DFT results

According to PBE+D3(BJ), monoclinic BCsSe₃ [P2₁/c] has a theoretical E_g^dir of 1.747 eV.

At the HSE06@PBE level, the (11-20) surface of CdHgS2 [P3m1] (4.2 Å film) shows a theoretical E_g^dir of 2.734 eV.

At the HSE06@PBE level, the (010) beta-NOTa surface (film 7.6 angstroms in thickness) shows a theoretical E_g^dir of 1.801 eV. Experiment gives bulk NOTa (P21/c) a smallest direct gap of 2.67 eV (powder, optical).

According to DFT-PBE, monoclinic PtS₂Se₂Zr [Pm] has a theoretical E_g^dir of 0.708 eV.